Computed values

With DFT (PBE), we obtain for BaNiS2 in P4/nmm a volume of 22.0 Å³ per atom. Experiment gives BaNiS2 (P4/nmm) a volume of 21.82 Å³/atom (diffraction).

Calculations on an atomically thin sheet of GeS (uniaxially strained by +1.5% along a shortest lattice vector, transverse dimensions unchanged) with DFT (PBE) yield a conduction band minimum below the vacuum level of 3.30 eV.

Calculations on rhombohedral Zr$_5$Al$_2$C$_3$ in R$\bar{3}$m with PET-MAD-S 1.6 (machine-learned potential) yield a G$_{VRH}$ of 98.89 GPa and a VRH-averaged elastic modulus E of 235.9 GPa.

Calculations on monoclinic NaPVO$_4$ in C2/c with PBE+U yield a unit-cell edge length a of 6.128 Å, a length of lattice vector b of 7.835 Å, a c lattice constant of 17.03 Å and an interaxial angle β in the conventional cell of 98.50 deg.

With HSE06@PBE, we obtain for an atomically thin sheet of ordered Sn$_{0.5}$Ge$_{0.5}$S (uniaxial strain ε$_{yy}$ = -0.75%, y in-plane and ⊥ shortest lattice vector) a computed energy gap of 1.49 eV.

With r2SCAN meta-GGA, we obtain for tetragonal GeScBiTe$_4$ in I$\bar{4}$m2 (uniaxial strain ε = +1% along [001]) an energy difference ΔE with respect to the unstrained lattice of 1.046 meV per atom and an axial stress under uniaxial loading (tensile positive) of 1.013 GPa.

Calculations on rhombohedral In$_3$Ga$_4$P$_7$ in R3m (-4.5% (0001) biaxial strain) with DFT-LDA yield a computed smallest direct gap of 0.507 eV.

Calculations on trigonal ordered Hf$_{0.25}$Zr$_{0.75}$Se$_2$ in P$\bar{3}$m1 with GFN1-xTB (tight binding) (remark: doubtful: it relaxed to a cell whose proportions differ from the given one's by over 8%) yield a computed smallest direct gap of 0.044 eV.

Calculations on α-Ta$_2$C (-1% (0001) biaxial strain) with DFT (PBE) yield a volume of 13.7 Å³ per atom. In the lab, unstrained Ta2C (P-3m1) shows a volume of 13.77 Å³/atom (293 K, diffraction).

Calculations on chalcopyrite CuGaSe$_2$ with r2SCAN meta-GGA yield a computed smallest direct gap of 0.565 eV. When it is measured, the band gap is 1.67 eV (chalcopyrite, direct).

Calculations on rhombohedral B$_2$AsSb in R3m (+2% [0001] uniaxial strain, lateral dimensions fixed) with DFT (PBE) yield an energy difference ΔE with respect to the unstrained lattice of 5.283 meV per atom and an axial stress under uniaxial loading (tensile positive) of 5.070 GPa.

Calculations on monoclinic ordered WS$_{1.25}$Te$_{0.75}$ in Pm (external pressure of 1 GPa) with HSE06@PBE yield a computed energy gap of 0.77 eV.

Calculations on hexagonal Ni$_6$MoSi$_6$ in P6/mmm with r2SCAN meta-GGA yield a frequency of the lowest Γ-point optical mode (negative values denote imaginary frequencies) of -55.29 cm^-1.

Calculations on orthorhombic ordered Hf$_{0.6}$Zr$_{0.4}$N in Immm with r2SCAN meta-GGA yield a volume of 11.7 Å³ per atom.

With WC, we obtain for face-centered tetragonal In (remark: doubtful) a mean Fermi velocity ⟨v$_F$⟩ of 14.46 10⁵ m/s.

Calculations on cubic Nb$_2$CoAl in F$\bar{4}$3m with PW91 yield a near-Fermi-level density of states (DOS, window half-width ≈ 0.2 eV) of 1.198 states/eV per atom, a mean Fermi velocity ⟨v$_F$⟩ of 2.095 10⁵ m/s, a spin polarization near the Fermi level of -40.90 % and a highest spin moment of any atom of 0.857 μ_B.

With SevenNet-l3i5 (machine-learned potential), we obtain for trigonal GaAlNAs in P3m1 (-1% (0001) biaxial strain) an energy difference ΔE with respect to the unstrained lattice of 1.047 meV per atom and an average in-plane stress (σ$_{xx}$ + σ$_{yy}$)/2 (tensile > 0) of -0.999 GPa.

With r2SCAN meta-GGA, we obtain for trigonal ordered MoS$_{1.5}$Se$_{0.5}$ in P3m1 (uniaxial strain ε = +1.2% along [1$\bar{1}$00]) a computed smallest direct gap of 1.347 eV.

Calculations on AlSc2Ga3N6 in P3m1 (-2% uniaxial strain along [0001]) with DFT (PBEsol) yield a volume of 9.7 Å³ per atom.

Calculations on cubic NbNiSi in F$\bar{4}$3m (external pressure of 6 GPa) with WC yield a near-Fermi-level density of states (DOS, window half-width ≈ 0.2 eV) of 0.861 states/eV per atom and a mean Fermi velocity ⟨v$_F$⟩ of 3.348 10⁵ m/s.

Calculations on trigonal Sn$_2$GeC in P3m1 with PET-MAD-S 1.6 (machine-learned potential) yield a volume of 21.8 Å³ per atom.

With DFT (PBEsol), we obtain for tetragonal PbGeSi$_{14}$ in P$\bar{4}$2m a volume of 21.1 Å³ per atom.

With HSE06 hybrid DFT, we obtain for monoclinic YSc$_4$In$_3$N$_8$ in Pm (-1% (001) biaxial strain) a computed energy gap of 2.25 eV.

Calculations on monoclinic NiAlF$_5$ in C2/m (+0.8% (001) biaxial strain) with DFT (PBEsol) yield a unit-cell edge length a of 7.105 Å, a length of lattice vector b of 7.369 Å, a c lattice constant of 3.528 Å, a ρ of 3.742 g/cc, a mean NN distance of 1.815 Å and a shortest center-to-vertex distance in the Al coordination polyhedron of 1.764 Å.

Calculations on monoclinic ThTi$_2$O$_6$ in C2/c (uniaxial strain ε = -1% along [010]) with HSE06 hybrid DFT yield a computed smallest direct gap of 5.052 eV.

With HSE06@PBE, we obtain for a sheet of GeSb2Se4 (-0.75% biaxial strain in its plane) (remark: doubtful) a conduction band minimum below the vacuum level of 5.19 eV.

Calculations on tetragonal W$_3$MoGe$_3$Si$_5$ in P4mm with PET-OMAD-S (machine-learned potential) (remark: without LO-TO splitting) yield a highest optical phonon frequency at Γ of 423 cm^-1.

Calculations on antifluorite Mg2Sn in Fm-3m with DFT (PBEsol) yield an aggregate compressional wave velocity V$_P$ of 4.739 km/s, a shear sound speed (polycrystalline) of 2.779 km/s and a Θ$_D$ (elastic) of 311.8 K. Measurements on it find a Debye temperature of 340 K (from elastic constants, from measured elastic constants).

With r2SCAN meta-GGA, we obtain for tetragonal InNbO$_4$ in P$\bar{4}$m2 (external pressure of 2 GPa) a computed energy gap of 2.36 eV.

With DFT-LDA, we obtain for rhombohedral HfNbCN in R3m an E$_{form}$ of -1.38 eV atom⁻¹.

With EAM (force field), we obtain for cubic FePd in Pm$\bar{3}$m (remark: not the ground state) a volume of 13.1 Å³ per atom.

Calculations on trigonal Nb$_4$Pb$_4$C$_5$Ge$_3$ in P3m1 with rev-vdW-DF2 yield a ρ of 7.744 g/cc, a mean NN distance of 2.330 Å, a unit-cell edge length a of 3.628 Å, a c lattice constant of 27.82 Å and a Nb-site bond length averaged over the 4 nearest neighbours of 2.326 Å.